{"compound": "MgSiO3", "space_group": "C2/m", "system": "F substituting for O (site 3 of 3), 1 in 18", "method": "GGA-PBEsol", "lattice constant a [Å]": 12.52, "lattice constant b [Å]": 2.958, "lattice constant c [Å]": 5.566, "mean distance from the doped site to its nearest neighbour [Å]": 1.806, "change in volume per atom [%]": 0.985}
{"compound": "In4AsPO10", "space_group": "P1", "system": "neutral vacancy on the O sublattice (site 6 of 10), cell size N_atoms = 32", "method": "vdW-DF2", "theoretical widest gap near the Fermi level [eV]": 1.500, "theoretical gap between filled and empty levels [eV]": 1.500}
{"compound": "Ga2SSe", "space_group": "P-6m2", "method": "r2SCAN+D3(BJ)", "shear modulus (Hill average) [GPa]": 20.79, "Young's modulus (Hill average) [GPa]": 51.64, "elastic constant C11 [GPa]": 112.9, "elastic constant C12 [GPa]": 29.79, "elastic constant C13 [GPa]": 9.99, "elastic constant C33 [GPa]": 33.22}
{"compound": "Sr2CrO4Cl", "space_group": "Pbcm", "system": "neutral vacancy on the O sublattice (site 2 of 2), cell size N_atoms = 32", "method": "r²SCAN", "mean outward shift of the defect site's first shell of neighbours [Å]": 0.117, "largest shift of a host atom [Å]": 0.183}
{"compound": "InGaP2(11-20) slab", "space_group": "R-3m", "system": "d_slab = 7.6 Å", "method": "PET-OMat-S (machine-learned potential)", "surface energy [J/m²]": 0.39}
{"compound": "TiBiRu2O6", "space_group": "R3", "method": "optB88-vdW", "remark": "doubtful: it includes the strain energy of another functional's geometry", "formation energy [eV per atom]": -1.65}
{"compound": "InGaSe2", "space_group": "R3m", "system": "Pb substituting for Ga, 14.3% Pb", "method": "PBE+D3(BJ)", "lattice constant a [Å]": 3.951, "lattice constant c [Å]": 24.46, "mean distance from the doped site to its 4 nearest neighbours [Å]": 2.888, "change in volume per atom [%]": 2.786}
{"compound": "MoGeSi(110) slab", "space_group": "I4mm", "system": "d_slab = 4.6 Å", "method": "LDA", "work function [eV]": 4.66}
{"compound": "CrF3", "space_group": "R-3c", "system": "neutral vacancy on the F sublattice, cell size N_atoms = 32", "method": "GGA-PBE", "net spin moment of the cell [μB]": 25, "largest spin moment on one atom [μB]": 3.474}
{"compound": "beta-MnO2", "method": "GGA-PBEsol", "density of states within about 0.4 eV of the Fermi level [states/eV per atom]": 0.276, "largest spin moment on one atom [μB]": 2.424, "measured": "ordered moment 2.34 μB (rutile, for Mn, neutron scattering)"}
{"compound": "WPb2", "space_group": "P6222", "method": "MACE-MPA-0 (machine-learned potential)", "formation energy [eV per atom]": 1.10}
{"compound": "Si2GeN4", "space_group": "P2_1/m", "system": "substitutional C on the N site (site 4 of 4), on 1 of 16 sublattice sites", "method": "MACE-MPA-0 (machine-learned potential)", "substitution energy [eV]": 2.69}
{"compound": "IrPtGeSi", "space_group": "Pmn2_1", "method": "MACE-MPA-0 (machine-learned potential)", "remark": "without LO-TO splitting", "highest zone-center phonon frequency [cm⁻¹]": 369}
{"compound": "LiNbO3", "space_group": "C2/c", "system": "(001) surface, 19.6 Å film", "method": "GGA-PBEsol", "electron affinity [eV]": 3.47, "measured": "LiNbO3 (R3c): electron affinity 1.5 eV"}
{"compound": "Bi2AlRuO6", "space_group": "R-3", "method": "r²SCAN", "remark": "doubtful", "density of states within about 0.4 eV of the Fermi level [states/eV per atom]": 0.302, "spin polarisation near the Fermi level [%]": -91.26}
{"compound": "PbS", "space_group": "P63mc", "system": "(11-20) surface, 6.2 Å film", "method": "GGA-PBEsol", "ionization potential [eV]": 4.96, "measured": "PbS (Fm-3m): ionisation energy 5 eV (photoemission threshold)"}